First-principles data

Task: estimate the HSE03 result for a monoclinic Te2Se(100) slab (space group C2) (14.4 Å film).
Answer: theoretical band gap 0.81 eV

Task: estimate the HSEsol result for a sheet of trigonal GeSSe (space group P3m1) (1 layer).
Answer: theoretical band gap 0.69 eV

Task: estimate the DFT (PBE) result for an antifluorite Li2O(110) slab (11.5 Å film).
Answer: theoretical band gap 3.43 eV
Measurements on bulk Li2O (Fm-3m) find a band gap of 8.0 eV.

Task: estimate the DFT (PBEsol) result for the (100) surface of ZrPtSi2 (space group Pmn21) (4.1 Å film).
Answer: theoretical band gap 0.00 eV

Task: estimate the DFT (PBEsol) result for triclinic PbAlY2Si2 (space group P-1).
Answer: theoretical band gap 0.00 eV

Task: estimate the r2SCAN+rVV10 result for a sheet of orthorhombic Sn3CuO4 (space group Pmm2) (1 layer).
Answer: theoretical band gap 0.00 eV

Task: estimate the WC result for a Heusler Zn2AgAu(110) slab (6.6 Å film).
Answer: theoretical band gap 0.00 eV

Q: What does DFT (LDA) give for monoclinic ZrCl4 (space group P2/c)?
A: The theoretical band gap is 3.45 eV.

Task: estimate the MS2 result for rhombohedral SnGeSeTe (space group R3m).
Answer: theoretical band gap 0.42 eV

Task: estimate the hybrid DFT (HSE06) result for a rhombohedral In2Y3N5(11-20) slab (space group R-3m) (3.4 Å film).
Answer: theoretical band gap 1.38 eV

Task: estimate the r2SCAN+rVV10 result for a sheet of rhombohedral Bi2Te3 (space group R-3m) (3 layers).
Answer: theoretical band gap 0.80 eV
Experimentally, Bi2Te3 (rhombohedral tetradymite, R-3m) has a band gap of 0.14 eV (film, 10 layers, 300 K, ARPES).

Q: What does DFT (PBEsol) give for vacancy-ordered double perovskite PdRb2Cl6?
A: The theoretical band gap is 1.17 eV.

Q: What does DFT (r2SCAN) give for the (100) surface of RuIrO4 (space group P-421m) (6.7 Å film)?
A: The theoretical band gap is 0.00 eV.

Q: What does DFT (LDA) give for Ga2GeTe (space group R3m)?
A: The theoretical band gap is 0.00 eV.

Q: What does HSE03 give for RbKTiCl6 (space group F-43m)?
A: The theoretical band gap is 3.16 eV.

Q: What does HSE06@PBE give for a (110) slab of elpasolite (AlNaK2F6) (11.5 Å film)?
A: The theoretical band gap is 7.51 eV.

Q: What does r2SCAN+D3(BJ) give for a sheet of In3Se2S (space group Cm) (2 layers)?
A: The theoretical band gap is 1.58 eV.

Q: What does HSE06@PBE give for a rhombohedral AlGaSb2(11-20) slab (space group R3m) (8.7 Å film)?
A: The theoretical band gap is 1.15 eV.

Task: estimate the DFT (PBEsol) result for a rhombohedral InScO3(11-20) slab (space group R3c) (10.8 Å film).
Answer: theoretical band gap 2.12 eV

Task: estimate the hybrid DFT (HSE06) result for the (110) surface of zinc-blende AlAs (space group F-43m) (4.1 Å film).
Answer: theoretical band gap 2.66 eV
Measurements on bulk AlAs (sphalerite, F-43m) find a band gap of 2.23 eV (298 K).

Task: estimate the HSE06@PBE result for a cubic CsCl(110) slab (space group Pm-3m) (11.2 Å film).
Answer: theoretical band gap 5.71 eV
Experiment gives bulk CsCl (Pm-3m) a band gap of 8.3 eV.

Q: What does HSE06@PBE give for a (110) slab of orthorhombic tridymite (SiO2) (space group C2221) (13.1 Å film)?
A: The theoretical band gap is 3.59 eV.
Experiment gives bulk SiO2 (amorphous, fused silica) a band gap of 9.0 eV (298 K).

Q: What does r2SCAN+D3(BJ) give for a sheet of monoclinic Sb4Se3Te3 (space group Pm) (1 layer)?
A: The theoretical band gap is 1.00 eV.
Measurements on bulk Sb2Se1.5Te1.5 (alloy) find an optical gap of 0.09 eV (optical properties).

Task: estimate the DFT (LDA) result for Hg4Zn2Se2STe3 (space group Pm).
Answer: theoretical band gap 0.00 eV